{"formula": "hexagonal B₂NP", "sg": "P6̄m2, no. 187", "xc": "MACE-MPA-0+D3(BJ) (machine-learned potential)", "elastic constant C44 [GPa]": 11.52}
{"formula": "trigonal PtCs₂C₂", "sg": "P3̄m1, no. 164", "case": "-1.5% (101̄0) biaxial strain", "xc": "GLLB-SC", "remark": "doubtful", "hole mass (harmonic mean over directions) [m_e]": 0.509}
{"formula": "L10 HgPd", "case": "+4.5% (001) biaxial strain", "xc": "WC", "volume [Å³ per atom]": 17.3, "measured": "unstrained HgPd (P4/mmm): volume 16.95 Å³/atom (diffraction)"}
{"formula": "cubic In₂RuLi", "sg": "Fm3̄m, no. 225", "case": "+3% (110) biaxial strain", "xc": "DFT (PBE)", "lowest optical phonon at the zone centre (negative if imaginary) [cm⁻¹]": 105.3}